r²SCAN0 predicts that BaSrTi2O6 in Fm-3m has a calculated least direct gap of 4.38 eV. In experiments on BaSrTi2O6 (alloy, Pm-3m), the smallest direct gap is 3.96 eV (film, optical transmittance).
r²SCAN0 gives calcium gallate (CaGa2O4) in Pna21 a calculated least direct gap of 6.09 eV.
HSE06 predicts that CoSb2O6 in P42/mnm has a calculated least direct gap of 1.99 eV. Experiment gives it an optical gap of 1.82 eV (powder, UV-visible spectroscopy).
RPBE predicts that cubic hafnium(IV) nitride in I-43d has a calculated least direct gap of 1.07 eV. In the lab, it shows a band gap of 1.8 eV (at an unstated temperature, by x-ray absorption and emission).
HSE06+D3 gives monoclinic double perovskite Sr2InNbO6 a calculated least direct gap of 5.59 eV.
B3LYP predicts that copper iron selenide (CuFeSe2) in P-42m has a calculated least direct gap of 1.89 eV.
r²SCAN+rVV10 predicts that C-type lanthanum oxide has a calculated least direct gap of 3.96 eV. As measured, La2O3 (C-form, Ia-3) has an optical gap of 5.6 eV (film, onset of strong absorption, UV absorption edge).
PBE0 predicts that InSb2Se4Br in C2/m has a calculated least direct gap of 2.31 eV. As measured, it has a band gap of 1.35 eV (UV-vis diffuse reflectance).